Simulation summary

C40 CrSi2 (space group P6222), Pd substituting for Si, 1 in 18; DFT-HSE06; calculated largest Eg near the Fermi energy 0.582 eV; calculated ε(lowest unoccupied) − ε(highest occupied) 0.107 eV; vs experimental value: undoped CrSi2 (P6222): band gap 0.35 eV
CeCs₂I₅Br (space group Cm, No. 8); DFT-r2SCAN (remark: doubtful); mh* (harmonic average over directions) 1.176 m₀
ordered PbS₀.₅Se₀.₅(100) surface (space group P4/nmm, No. 129), 13.0 Å film; DFT-PBEsol; E_vac − E_VBM 4.55 eV
Ga₂In₂PAs₃ (space group Pm, No. 6); DFT (LDA); calculated ε(lowest unoccupied) − ε(highest occupied) 0.023 eV
Ga₄NP₂As(010) surface (space group Cm, No. 8), 5.6 Å film; DFT-PBEsol; E_vac − E_VBM 5.33 eV
Na4Ag2I5Cl (space group C2/m); MACE-MPA-0 (machine-learned potential); VRH shear modulus G 5.56 GPa; VRH Young's modulus 15.11 GPa; ω_max(Γ) of the simulation cell 160.9 cm^-1; VRH Poisson's ratio 0.360; longitudinal acoustic velocity (polycrystalline average) 2.444 km s⁻¹; speed of sound (shear waves, polycrystal) 1.143 km s⁻¹
SnInCu(110) surface (space group F4̄3m, No. 216), 4.5 Å film; DFT-PBEsol; surface formation energy 0.73 J/m^2
V4CuTe8 (space group F-43m); MS-PBEl; net magnetic moment μ 0.53 μ_B/atom
ScY₃C₂Se₂(112̄0) surface (space group P3m1, No. 156), 3.7 Å film; HISS; E_vac − E_VBM 4.16 eV
ordered PbSe₀.₅Te₀.₅ (space group Pm, No. 6), substitutional As on the Te site (As_Te) (site 2 of 3), 1 in 6; DFT (LDA) (remark: doubtful: it includes the strain energy of another functional's geometry); energy of substitution 0.93 eV
Hf2SnSe5Te (space group Cm), neutral Sn interstitial, 27-atom cell, from the pure elements; rVV10; defect formation enthalpy ΔHf -0.14 eV
Au₉PdPt₂ (space group P4/mmm, No. 123), substitutional Zn on the Au site (Zn_Au) (site 2 of 4), 1 in 18; DFT-r2SCAN; density of states within about 0.4 eV of the Fermi energy 0.332 states/eV per atom
Cu3Au-type Ir₃V, substitutional Sb on the vanadium site (Sb_V), 1 in 8; DFT-HSE06; density of states within about 0.4 eV of the Fermi energy 0.345 states/eV per atom
PtSnS₄ (space group P2/m, No. 10); r2SCAN+D3(BJ); volume 20.8 Å^3/atom
Ru₄TaTi₃(110) surface (space group P4/mmm, No. 123), 8.7 Å film; DFT-HSE06; calculated band gap Eg 0.00 eV
Ge (space group P43212), Mn substituting for Ge (site 1 of 2), 1 in 48; GAM; total spin magnetic moment of the cell 2.999 Bohr magnetons; largest local magnetic moment (spin contribution) 3.789 Bohr magnetons
Co₃Mn (space group R3̄m, No. 166); DFT-PBEsol (remark: doubtful: the cells may be in different spin or electronic states, so their differences needn't come from the stated change); net magnetic moment μ 0.01 μ_B/atom; vs experimental value: Co0.75Mn0.25 (alloy, Fm-3m): saturation moment per atom 0.5 μB (magnetisation)
RbMnO6I (space group P312), neutral Mn interstitial, 27-atom cell; DFT-HSE06; calculated largest Eg near the Fermi energy 2.437 eV; calculated ε(lowest unoccupied) − ε(highest occupied) 2.437 eV; total spin magnetic moment of the cell 16 Bohr magnetons; largest local magnetic moment (spin contribution) 4.581 Bohr magnetons
RhSe2O8 (space group C2/m); vdW-DF; largest local magnetic moment (spin contribution) 0.524 Bohr magnetons
Sn₄Cu₃CaO₁₂ (space group Im3̄, No. 204), neutral vacant O site (Va_O), 40-atom cell, from the pure elements; SevenNet-0 (machine-learned potential); defect formation enthalpy ΔHf 3.08 eV
Zn₄HgS₂Te₃ (space group R3m, No. 160); Stillinger-Weber (force field) (remark: without LO-TO splitting); maximum zone-center phonon frequency (no LO-TO splitting) 412 cm^-1
AlInCu₂O₄ (space group C2/m, No. 12), neutral vacant In site (Va_In), 32-atom cell; PBEsol+DMFT; largest local d moment surviving at long times in the paramagnet 0.007 Bohr magnetons; largest equal-time local magnetic moment of any d shell 0.325 Bohr magnetons
FeSN (space group Pmn2₁, No. 31); MACE-MPA-0 (machine-learned potential); volume 10.2 Å^3/atom
Cu2InSe2S (space group Cc), neutral S-on-Se antisite (next to 2 Cu and 2 In), 36-atom cell, from the pure elements; r2SCAN+D3(BJ); defect formation enthalpy ΔHf -0.28 eV